Simulation summary

monoclinic cesium chromium tribromide (CsCrBr<sub>3</sub>) (space group C2/m) by DFT-PBEsol → magnetic moment per atom 0.8 μB/atom
tetragonal Co1 Fe2 Rh1 (space group P4/mmm), +3.38% shear strain between [100] and [001] by PW91 → magnetic moment per atom 2.1 μB/atom
FeCoNi (space group P3m1), +3.6% shear strain between [0001] and [1-100] by RPBE → magnetic moment per atom 1.6 μB/atom; vs experimental value: unstrained Fe0.333Co0.333Ni0.333 (alloy, Fm-3m): saturation moment per atom 1.702 μB (5 K, SQUID magnetometry)
monoclinic Ca1 Eu2 O3 (space group C2/c) by PBE+U → magnetic moment per atom 2.3 μB/atom
tetragonal Cr1 Mo1 N2 (space group P4/mmm) by DFT-PBE (remark: doubtful) → magnetic moment per atom 0.4 μB/atom
monoclinic Li1 Mn8 Na3 O16 (space group Pm) by PBE+U → magnetic moment per atom 1.0 μB/atom
trigonal Re1 Se4 Sn1 (space group P3m1), at 0.5 GPa by DFT (LDA) → magnetic moment per atom 0.1 μB/atom
orthorhombic Co1 La1 O2 S1 (space group Pmm2) by DFT-PBE → magnetic moment per atom 0.1 μB/atom
tetragonal Co1 Cu2 (space group I4/mmm), +2% biaxial strain in the (110) plane by DFT-PBE → magnetic moment per atom 0.5 μB/atom
orthorhombic Ca1 Hf1 Mn1 O6 Sr1 (space group Pmmm) by DFT-PBE → magnetic moment per atom 0.3 μB/atom
triclinic Cu1 Ge1 H12 N2 O6 (space group P-1), on the lattice of H12CuSnN2O6 by PBEsol+D3 → magnetic moment per atom 0.0 μB/atom
Cr8Ni12B6Sn3 (space group Fm-3m) by DFT-PBE → magnetic moment per atom 0.0 μB/atom